According to r2SCAN+U, a neutral vacant O site (VO) in Hg4Ti6Ta4O25 [C2, monoclinic] has a change in net spin moment caused by a single vacancy of 0.00 μB.
At the HSE06 level, La2Th2UO10 [R-3m] shows a calculated E_g (direct) of 2.98 eV.
According to r²SCAN, the (111) surface of Os2TaAl [Fm-3m] has a γ_surf of 3.75 J m-2.
According to rev-vdW-DF2, CsZr3Te2 [P4/nmm, tetragonal] has an average volume per atom of 32.4 A^3/atom.
According to r²SCAN, YZr3N5 [Cm, monoclinic] has a crystallographic density D_x of 5.73 g/cc, an energy relative to competing phases of 48 meV/atom and a cohesive energy (E_coh) of 6.84 eV per atom.
At the r²SCAN level, a (0001)-oriented CoNi surface [R-3m, rhombohedral] shows a work function of 4.78 eV.
According to r2SCAN+rVV10, Cs2YNi4Ge4 [I4/mmm, tetragonal] has a calculated band gap E_g of 0.00 eV.
At the r2SCAN+rVV10 level, Bi2Cr5O18 [P1] shows a crystallographic density D_x of 4.30 g/cc, an energy relative to competing phases of 51 meV/atom and a cohesive energy (E_coh) of 4.64 eV per atom.
At the r²SCAN level, a (001)-oriented Au9Ti24N16 surface [Cm, monoclinic] (remark: on the Au2Ti side of (001), next to Ti) shows a r2SCAN dissociative adsorption energy of H2O (adjacent fragments) of -1.35 eV.
According to r2SCAN+rVV10, Pb8Tb18RuI18 [P-3m1, trigonal] has a modulus of elasticity in shear of 12 GPa and an elastic modulus of 31 GPa.
According to r²SCAN, BaTi2O5 [C2] has a calculated band gap E_g of 2.57 eV. In the lab, BaTi2O5 (C2) shows a band gap of 3.4 eV (single crystal, optical absorption edge).
At the r²SCAN level, BaHf20Se12 [P2/m, monoclinic] shows a modulus of elasticity in shear of 59 GPa and an elastic modulus of 148 GPa.